Calculated properties

According to SOGGA, a (11-20) slab of trigonal Ga4NP2Sb (P3m1) (thickness t = 3.8 Å) has a calculated smallest direct gap of 1.958 eV.
At the HSE level, a (110) slab of orthorhombic La2RhSn4 (Amm2) (thickness t = 6.5 Å) (remark: doubtful: the gap is so narrow that the bands may be crossed or inverted) shows a calculated smallest direct gap of 0.256 eV.
At the HSE level, a (110) slab of monoclinic ordered GeS0.5Te0.5 (P21/m) (thickness t = 13.1 Å) shows a calculated smallest direct gap of 1.235 eV.
According to PBE0@PBE, a (010) slab of orthorhombic RbK2Cl3 (Immm) (thickness t = 6.4 Å) has a calculated smallest direct gap of 6.789 eV.
According to HSE12, an ultrathin sheet of monoclinic bismuth selenoiodide (P21/m) (2 ML) has a calculated smallest direct gap of 2.682 eV. When BiSeI (Pnma) is measured, the smallest direct gap is 1.39 eV (film, room-temperature photoluminescence peak).
According to rSCAN, scheelite-type CsTcO4 (I41/a) has a calculated smallest direct gap of 4.050 eV.
According to HSE, monoclinic hafnium oxide (P21/c) has a calculated smallest direct gap of 5.795 eV. As measured, it has a smallest direct gap of 5.61 eV (monoclinic, powder, 300 K, diffuse reflectance).
At the LDA level, a (100) slab of tetragonal Ba4SbTe2Br (I4/mmm) (thickness t = 3.4 Å) shows a calculated smallest direct gap of 0.823 eV.
According to HSE, a (010) slab of monoclinic SrCF (C2/m) (thickness t = 10.2 Å) has a calculated smallest direct gap of 4.533 eV.
At the TASK level, a (11-20) slab of hexagonal Li2Ba2SbBi (P-6m2) (thickness t = 4.9 Å) shows a calculated smallest direct gap of 1.837 eV.
At the HSE level, tetragonal Zn2GeTe4 (I-42m) shows a calculated smallest direct gap of 1.802 eV and a hole mass (harmonic mean over directions) of 0.387 m_e.
At the HSE level, a (110) slab of fluorite-type radium fluoride (thickness t = 4.5 Å) shows a calculated smallest direct gap of 7.037 eV.
At the r²SCAN level, a (100) slab of orthorhombic ZnAlNO (Pca21) (thickness t = 13.7 Å) shows a calculated smallest direct gap of 2.223 eV.
At the HSE level, a (010) slab of monoclinic ordered Mg0.25Zn0.75S (Cm) (thickness t = 5.8 Å) shows a calculated smallest direct gap of 3.941 eV. When Mg0.25Zn0.75S (alloy, P63mc) is measured, the band gap is 3.95 eV (film, 300 K, optical transmission).
According to GW (G0W0 from r2SCAN), orthorhombic Ca2PN3 (Cmce) has a calculated smallest direct gap of 4.228 eV.
At the HSE level, orthorhombic ordered InP0.5As0.5 (Pca21) (remark: doubtful: the gap is so narrow that the bands may be crossed or inverted) shows a calculated smallest direct gap of 0.169 eV.
According to HSE06+D3, β-copper(I) iodide (P-3m1) has a calculated smallest direct gap of 2.940 eV and a hole mass (harmonic mean over directions) of 0.651 m_e. As measured, CuI (sphalerite, F-43m) has a band gap of 2.95 eV (298 K, direct). As measured, CuI (γ, F-43m) has a hole mass of 1.4 m_e.
At the HISS level, a (010) slab of monoclinic Sr2LuNbO6 (P21/c) (thickness t = 8.7 Å) shows a calculated smallest direct gap of 5.171 eV.
According to TASK, the (010) surface of NaPSe3 (C2/m) (7.7 Å film) has a calculated smallest direct gap of 2.026 eV.
According to HSE, a (100) slab of tetragonal LiBaBi (P4/nmm) (thickness t = 7.5 Å) has a calculated smallest direct gap of 1.238 eV.
According to mBEEF, Sr4SbTe2Cl (I4/mmm) has a calculated smallest direct gap of 1.712 eV.
At the HSEsol+SOC level, orthorhombic ordered Ga0.5Al0.5Sb (Pmn21) shows a calculated smallest direct gap of 0.793 eV.
At the GGA-PBEsol level, a (100) slab of tetragonal ordered Rb0.5Li0.5Cl (P4/nmm) (thickness t = 9.4 Å) shows a calculated smallest direct gap of 4.994 eV.
According to HISS, a (010) slab of orthorhombic ordered Rb0.5K0.5C (Pnma) (thickness t = 5.7 Å) has a calculated smallest direct gap of 3.856 eV.